Task: estimate the r²SCAN result for Ta4N in P21/c, No. 14.
Answer: formation enthalpy -0.62 eV atom⁻¹

Q: What does r2SCAN+U give for CuRh2O4 in I41/amd?
A: The mass density is 7.24 g/cm³, the formation energy ΔEcp relative to the most competing phases is 26 meV per atom and the density of states at the Fermi level is 0.23 per eV per atom.

As measured, AlPO4 (P3221) has an electronic permittivity of 2.32 (in the basal plane, optical value quoted from Weber's handbook).
Q: What does r²SCAN give for AlPO4 in Cc, No. 9?
A: The ε∞ (r2SCAN) is 2.08.

Q: What does r2SCAN+DMFT at 600 K with a fixed double counting give for Mn7Rh8P in Pm-3m (double counting: fixed, kelvin: 600)?
A: The DMFT magnetic-ion character of the band-edge states (lesser of the two edge values, 0 if there is no gap or a broad band defines it) is 0.00 %.

Task: estimate the PBEsol result for LaTiN2 in P4/nmm, No. 129.
Answer: mass density 6.38 g/cm³ and density of states at the Fermi level 0.34 per eV per atom

Q: What does r2SCAN+rVV10 give for WZn3As4 in P1, No. 1?
A: The formation enthalpy is -0.07 eV atom⁻¹.

Q: What does r2SCAN+rVV10 give for As4Te4 in P21/c, No. 14?
A: The bulk modulus is 16 GPa.

Q: What does MS2 give for Y3Cu4 in Immm, No. 71?
A: The volume is 20.0 Å^3/atom.

Task: estimate the r2SCAN+rVV10 result for SiSeF8 in P-3, No. 147.
Answer: mass density 3.13 g/cm³, formation energy ΔEcp relative to the most competing phases -15 meV per atom and energy of cohesion 4.09 eV atom⁻¹

Task: estimate the r²SCAN result for Ti4Si in Ibam, No. 72 (remark: the magnetic order is undecided).
Answer: largest atomic magnetic moment 0.20 Bohr magnetons, net magnetization 0.00 T, abs(P(EF)) 0.00 % and energy of the lowest non-ferromagnetic order relative to the ferromagnetic state -1 meV per magnetic atom

Q: What does r²SCAN give for HfMn(100) in Pm-3m, No. 221?
A: The surface formation energy is 1.65 J m⁻².

Task: estimate the r²SCAN result for MnNi3Al4 in R-3m.
Answer: volume 14.2 Å^3/atom

Task: estimate the r²SCAN result for HfTa2Sn3 in F222, No. 22.
Answer: mass density 11.81 g/cm³, formation energy ΔEcp relative to the most competing phases -14 meV per atom, energy of cohesion 5.53 eV atom⁻¹ and density of states at the Fermi level 0.18 per eV per atom

Task: estimate the r²SCAN result for FeGaGe2 in P-3m1, No. 164.
Answer: formation enthalpy -0.03 eV atom⁻¹

Task: estimate the r2SCAN+rVV10 result for CNCl(111) in Pmmn, No. 59.
Answer: surface formation energy 0.15 J m⁻²

Task: estimate the r2SCAN+U result for Fe3GaO6 in Pna21, No. 33.
Answer: formation enthalpy -1.78 eV atom⁻¹

Q: What does r2SCAN+U give for CrVO5 in P4/n, No. 85?
A: The bulk modulus is 37 GPa.

Q: What does r2SCAN+rVV10 give for CuSnP in P4/nmm, No. 129?
A: The mass density is 6.39 g/cm³, the formation energy ΔEcp relative to the most competing phases is 192 meV per atom, the energy of cohesion is 3.62 eV atom⁻¹ and the density of states at the Fermi level is 0.45 per eV per atom.

Q: What does r²SCAN give for V4Si in R-3c, No. 167?
A: The mass density is 5.98 g/cm³, the formation energy ΔEcp relative to the most competing phases is 0 meV per atom, the energy of cohesion is 5.09 eV atom⁻¹ and the density of states at the Fermi level is 1.28 per eV per atom.

Task: estimate the r²SCAN result for Zr2SiN4 in Fd-3m.
Answer: bulk modulus 240 GPa

Task: estimate the r2SCAN+rVV10 result for SrAlO(AsO4) in C2/c, No. 15.
Answer: shear modulus of elasticity 49.2 GPa and modulus of elasticity 131 GPa

Q: What does r2SCAN+rVV10 give for CuAl2SiTe6 in P1, No. 1?
A: The formation enthalpy is -0.27 eV atom⁻¹.

Q: What does PBEsol give for Zr2Ir2SbAs in P-4m2 (compare: mixture)?
A: The GGA-PBEsol atomic volume is 19.80 Å^3/atom and the PBEsol formation energy is -0.921 eV atom⁻¹.

Q: What does r2SCAN+rVV10 give for Ru3Se5F2 in P21, No. 4?
A: The largest atomic magnetic moment is 1.06 Bohr magnetons, the net magnetization is 0.00 T and the energy of the lowest non-ferromagnetic order relative to the ferromagnetic state is -42 meV per magnetic atom.